{"formula": "Ni2CoPd", "sg": "P4/mmm, No. 123", "xc": "PET-OMat-S (machine-learned potential)", "shear modulus (Hill average) [GPa]": 83.03, "Young's modulus (Hill average) [GPa]": 217.2, "elastic constant C11 [GPa]": 333.6, "elastic constant C12 [GPa]": 84.39, "elastic constant C13 [GPa]": 152.4, "elastic constant C33 [GPa]": 253.9}
{"formula": "α-GeTe", "sg": "R3m", "experiment": "GeTe (Fm-3m): volume 26.81 Å³/atom (diffraction)", "xc": "PET-OMat-S (machine-learned potential)", "volume [Å³/atom]": 28}
{"formula": "ordered Ga0.75Al0.25As", "sg": "Pm, No. 6", "case": "+1% isotropic strain within the (001) plane", "experiment": "Ga0.75Al0.25As (alloy, F-43m): band gap 1.81 eV (film, 300 K, direct, reflectivity)", "xc": "PBEsol", "computed band gap [eV]": 0.6}
{"formula": "10H-ZnS", "case": "+1.6% isotropic strain within the (10-10) plane", "experiment": "unstrained ZnS (wurtzite 10H, P63mc): a = 3.824, c = 31.2 Å; unstrained ZnS (β, hexagonal 6mm, P63mc): density 4.1 g/cm³ (single crystal)", "xc": "PBEsol", "lattice constant c [Å]": 31.45, "density [g/cm³]": 4.129, "mean distance to the nearest neighbour [Å]": 2.327, "shortest distance from Zn to its first shell of neighbours [Å]": 2.326, "longest distance from Zn to its first shell of neighbours [Å]": 2.346, "strain normal to the (10-10) plane [%]": -1.287}
{"formula": "ordered W0.5Mo0.5S1.25Se0.75", "sg": "P3m1, No. 156", "case": "(0001) plane strained biaxially by +3.6%, remaining dimensions unchanged", "xc": "GFN1-xTB (tight binding)", "remark": "doubtful: it relaxed to a cell whose proportions differ from the given one's by over 8%; without LO-TO splitting", "top optical phonon [cm-1]": 412}
{"formula": "ordered Hf0.5Zr0.25Ti0.25O2", "sg": "P-42m, No. 111", "case": "-2.4% isotropic strain within the (001) plane", "xc": "PW91", "computed band gap [eV]": 3.2}
{"formula": "YSc2GaN4", "sg": "R-3m", "xc": "r2SCAN", "computed smallest direct gap [eV]": 1.841}
{"formula": "Cu2O", "sg": "Pn-3m", "case": "+1.5% shear strain between [001] and [110]", "experiment": "unstrained Cu2O (Pn-3m): highest zone-centre phonon 79 meV (Γ4- (Γ15-) mode)", "xc": "rigid-ion Morse (force field)", "remark": "without LO-TO splitting", "top optical phonon [cm-1]": 708}
{"formula": "PdNiSi", "sg": "P3m1", "xc": "MACE-MPA-0 (machine-learned potential)", "lowest optical phonon at the zone centre (negative if imaginary) [cm⁻¹]": 109.3}
{"formula": "Hf5MoC4", "sg": "P-3m1", "case": "at 2 GPa", "xc": "LAK", "density of states within about 0.2 eV of the Fermi level [states/eV per atom]": 0.337}
{"formula": "NiPdGeSi", "sg": "Pm, No. 6", "xc": "PET-OMat-S (machine-learned potential)", "lowest optical phonon at the zone centre (negative if imaginary) [cm⁻¹]": 102.8}
{"formula": "CuBaH3", "sg": "Pm-3m, No. 221", "xc": "PBEsol", "energy of formation [eV/atom]": -0.4}